DFT results

When C12H12N8NiO (space group P-1) is calculated with r2SCAN+rVV10, the field gradient Vzz (O) is -12.5 ×10²¹ V/m², the field gradient's asymmetry (O) is 0.83, the quadrupole coupling size (O) is 7.73 MHz and the highest NQR line (O) is 2.10 MHz.

When MnF3·3H2O (space group P2_1/c) is calculated with r2SCAN+U+rVV10 shifted to the HSE06 gap, the onset of direct absorption at 1 per μm is 3.42 eV, the computed onset above band gap is 0.00 eV, the onset of direct absorption at 10 per μm is 6.83 eV, the direct absorption at 589 nm is 0.00 per μm and the efficiency of an ideal solar cell 0.5 μm thick by direct absorption is 0.8 %.

When KNaV4O9·2H2O (space group C2/c) is calculated with r2SCAN+U, the volume is 12.7 Å³/atom. As measured, KNaV4O9·2H2O (C2/c) has a volume of 12.74 Å³/atom (293 K, diffraction).

We ran r2SCAN on K2Ca2OsO6 (space group C2/m) and found that its hole mass (along a) is 2.7 m_e and its hole mass (along b) is 15 m_e.

We ran r2SCAN on C8H8Br2N2OSTe (space group P-1) and found that its r2SCAN gap without the coupling is 1.65 eV.

When Rb5CuCl6 (space group C2/m) is calculated with r2SCAN+rVV10, the hole mass (along [101]) is 42 m_e.

We ran r2SCAN+rVV10 on NiMnTe4 (space group P2/m) and found that its resistivity times mean free path along worst axis is 20.6 ×10⁻¹⁶ Ω m² and its spin polarisation of current is 57 %.

When La2Ir (space group Cmc2_1) is calculated with r2SCAN, the electrons per atom (filled shells, La 5d) is 2.2, the band centre from the Fermi level (filled shells, La 5d) is -1.98 eV, the electrons per atom (filled shells, La 4f) is 0.2, the band centre from the Fermi level (filled shells, La 4f) is -1.96 eV, the electrons per atom (filled shells, Ir 5d) is 8.0 and the band centre from the Fermi level (filled shells, Ir 5d) is -2.57 eV.

We ran HSE06 on C16H20FNO2 (space group P1) and found that its computed band gap is 5.35 eV.

When CaSc3Pt4 (space group P4/mmm) is calculated with r2SCAN, the electrons per atom (filled shells, Sc 3d) is 1.8, the band centre from the Fermi level (filled shells, Sc 3d) is -3.09 eV, the electrons per atom (filled shells, Pt 5d) is 9.1 and the band centre from the Fermi level (filled shells, Pt 5d) is -3.59 eV.

We ran r2SCAN on ThRu3C (space group Pm-3m) and found that its absorption of a small sphere in water (400 to 700 nm) is 8.9 μm²/μm³ and its absorption of a small sphere in water (700 to 1350 nm) is 6.4 μm²/μm³.

When SrTiAsO (space group P6_3mc) is calculated with r2SCAN, the magnetic moment is 0.25 μB/atom.

We ran r2SCAN on EuAl (space group Pmmn) (remark: metallic, and in good metals electrons carry most of the heat) and found that its bulk over shear modulus is 1.54, its longitudinal sound speed is 3.62 km/s, its transverse sound speed is 2.13 km/s, its mean sound speed is 2.36 km/s, its Debye temperature is 235 K and its minimum lattice thermal conductivity is 0.49 W/(m K).

We ran r2SCAN on Fe14CoNi (space group Cmmm) and found that its site moments (Co) is 1.92 μB and its site moments (Ni) is 1.06 μB.

We ran r2SCAN shifted to the HSE06 gap on Ca2OsH6 (space group Fm-3m) and found that its refractive index at long wavelengths is 2.09, its electronic permittivity is 4.36, its refractive index at 589 nm is 2.14, its Abbe number is 28, its onset of direct absorption at 1 per μm is 4.62 eV and its computed onset above band gap is 0.63 eV.

When BaLaBiO4 (space group Imma) is calculated with r2SCAN, the elastic constant (C11) is 126 GPa, the elastic constant (C12) is 65.9 GPa, the elastic constant (C13) is 82.3 GPa, the elastic constant (C22) is 145 GPa, the elastic constant (C23) is 88.4 GPa and the elastic constant (C33) is 111 GPa.